Benchmark for Cs2PdI2Br4 (I4/mmm)

Lattice constant a. In the lab it is 8.49 Å (diffraction). Calculations give 8.567 Å with DFT (r2SCAN).

Volume. In the lab it is 36.38 Å³/atom (diffraction). Calculations give 35.7 Å³/atom with rev-vdW-DF2, 35.81 Å³/atom with the RPA on the volume (on PBEsol's orbitals), 35.39 Å³/atom with HSEsol, 36.77 Å³/atom with DFT (r2SCAN), 38.19 Å³/atom with TPSS, 36.78 Å³/atom with PET-MAD-S 1.6 (machine-learned potential), 31.97 Å³/atom with DFT (LDA), 34.3 Å³/atom with DFT (PBEsol) and 34.95 Å³/atom with r²SCAN+rVV10.

Lattice constant c. Measurements give 9.085 Å (diffraction). Calculations give 9.028 Å with DFT (r2SCAN).